{"compound": "rhombohedral As2BaO6Sn", "space_group": "R-3m, #166", "method": "HSE06", "calculated smallest direct gap [eV]": 4.49}
{"compound": "Mg2TiO3", "space_group": "P63/mmc", "method": "HSE06", "calculated smallest direct gap [eV]": 2.27}
{"compound": "6R-PbI2", "space_group": "R-3m", "method": "HSE06", "calculated smallest direct gap [eV]": 2.95, "observed": "PbI2 (hexagonal, P-3m1): band gap 2.3 eV (300 K, direct)"}
{"compound": "SmCuO2", "space_group": "R-3m", "method": "HSE06", "remark": "4f levels left out", "calculated smallest direct gap [eV]": 3.89}
{"compound": "monoclinic CoIrK2S4", "space_group": "P2/m, #10", "method": "HSE06", "calculated smallest direct gap [eV]": 1.77}
{"compound": "orthorhombic AgTeTl", "space_group": "Pnma, #62", "method": "HSE06", "calculated smallest direct gap [eV]": 1.22}
{"compound": "La2GdLuO6", "space_group": "P21/c", "method": "r²SCAN", "calculated smallest direct gap [eV]": 4.47}
{"compound": "Ag2SiSe3", "space_group": "C2/m", "method": "HSE06", "calculated smallest direct gap [eV]": 2.03}
{"compound": "BaSbO2I", "space_group": "Cmcm", "method": "HSE06", "calculated smallest direct gap [eV]": 3.70}
{"compound": "monoclinic Ge3O8Si", "space_group": "C2/m, #12", "method": "HSE06", "calculated smallest direct gap [eV]": 4.44}
{"compound": "tetragonal HLiO", "space_group": "P4/nmm, #129", "method": "HSE06", "calculated smallest direct gap [eV]": 6.04}
{"compound": "tetragonal MgO6Sb2", "space_group": "P42/mnm, #136", "method": "HSE06", "calculated smallest direct gap [eV]": 3.27, "observed": "optical gap 4.3 eV (powder, optical)"}
{"compound": "monoclinic Cs6S11", "space_group": "Cm, #8", "method": "HSE06", "calculated smallest direct gap [eV]": 2.22}
{"compound": "orthorhombic ClRbSn2Te2", "space_group": "Pmn21, #31", "method": "HSE06", "calculated smallest direct gap [eV]": 1.07, "density [g cm⁻³]": 4.79, "ΔE vs. competing phases [meV per atom]": 35}
{"compound": "orthorhombic CuHfSe3Tl", "space_group": "Cmcm, #63", "method": "HSE06", "calculated smallest direct gap [eV]": 1.27}
{"compound": "triclinic LuPS4", "space_group": "P-1, #2", "method": "HSE06", "calculated smallest direct gap [eV]": 3.19}
{"compound": "RbScS2", "space_group": "R-3m", "method": "HSE06", "calculated smallest direct gap [eV]": 3.69}
{"compound": "monoclinic F8SbTl", "space_group": "P21, #4", "method": "HSE06", "calculated smallest direct gap [eV]": 3.90}
{"compound": "NaVMoO6", "space_group": "Cm", "method": "r2SCAN+U", "calculated smallest direct gap [eV]": 3.25}
{"compound": "tetragonal Ga2MgSe4", "space_group": "P-42m, #111", "method": "HSE06+D3", "calculated smallest direct gap [eV]": 2.40, "density [g cm⁻³]": 4.71, "ΔE vs. competing phases [meV per atom]": 24, "observed": "Ga2MgSe4 (defect chalcopyrite-like, tetragonal, I-4): band gap 2.96 eV (powder, 300 K, UV-Vis-NIR diffuse reflectance)"}
{"compound": "tetragonal GaLiO4Sn", "space_group": "P4122, #91", "method": "HSE06", "calculated smallest direct gap [eV]": 4.19}
{"compound": "Ca4Bi2Te", "space_group": "Cc", "method": "HSE06", "calculated smallest direct gap [eV]": 1.63}
{"compound": "HfNCl", "space_group": "R-3m", "method": "HSE06", "calculated smallest direct gap [eV]": 3.64, "observed": "smallest direct gap 4.0 eV (powder, optical spectroscopy)"}
{"compound": "Rb3WO4F", "space_group": "P63mc", "method": "r²SCAN", "calculated smallest direct gap [eV]": 5.18}
{"compound": "orthorhombic AlCuTe2", "space_group": "Cmmm, #65", "method": "HSE06", "calculated smallest direct gap [eV]": 1.64, "observed": "AlCuTe2 (I-42d): band gap 2.18 eV (single crystal, 80 K, absorption edge from transmission and reflection)"}
{"compound": "cubic Ni2O7Sc2", "space_group": "Fd-3m, #227", "method": "r²SCAN", "calculated smallest direct gap [eV]": 1.20}
{"compound": "orthorhombic O6WY2", "space_group": "Ccce, #68", "method": "HSE06", "calculated smallest direct gap [eV]": 4.40}
{"compound": "rhombohedral S2TlTm", "space_group": "R-3m, #166", "method": "HSE06", "remark": "4f levels left out", "calculated smallest direct gap [eV]": 3.28}
{"compound": "Ba3SbI3", "space_group": "R3c", "method": "HSE06", "calculated smallest direct gap [eV]": 1.85}
{"compound": "trigonal CF2Y2", "space_group": "P-3m1, #164", "method": "r²SCAN", "calculated smallest direct gap [eV]": 1.59}
{"compound": "rhombohedral Ba11F4Te9", "space_group": "R-3m, #166", "method": "HSE06", "calculated smallest direct gap [eV]": 2.68}
{"compound": "Y2MoTe3O12", "space_group": "Pnma", "method": "HSE06", "calculated smallest direct gap [eV]": 4.14}